compound & symmetry & case & theory & remark & result & lab value \\
\hline
AlB2-type TiB$_{2}$ & - & ε_[11$\bar{2}$0] = -2.25%, uniaxial & GGA-PBEsol & - & volume per atom 8.2 Å³ per atom & unstrained TiB2 (P6/mmm): volume 8.59 Å³/atom (diffraction) \\
ZrCoZnIn & F-43m & - & PBEsol+DMFT & - & largest persistent d-electron local moment in the paramagnet 0.290 μ_B; largest instantaneous d-shell magnetic moment 1.447 μ_B & - \\
RbIBr2 & P63/mmc & on the lattice of KIBr2 & GGA-PBEsol & without LO-TO splitting & highest optical phonon frequency at Γ 217 cm^-1 & - \\
ZnLiRbS$_{2}$ & C2/c, monoclinic & under biaxial strain of +4.5% in the (100) plane & r²SCAN & - & softest optical mode frequency at q = 0 (negative if unstable) 39.53 cm^-1; mean electronic dielectric constant ε$_{∞}$ 4.001; directionally averaged long-wavelength refractive index 2.000 & - \\